How well do first-principles methods describe Ga2(SO4)(TeO3)(OH)2 (P21/m)?

Volume
- experiment: 11.27 Å³/atom (100 K, diffraction)
- calculated, r2SCAN+D4: 11.28 Å³/atom
- calculated, r2SCAN+rVV10: 11.23 Å³/atom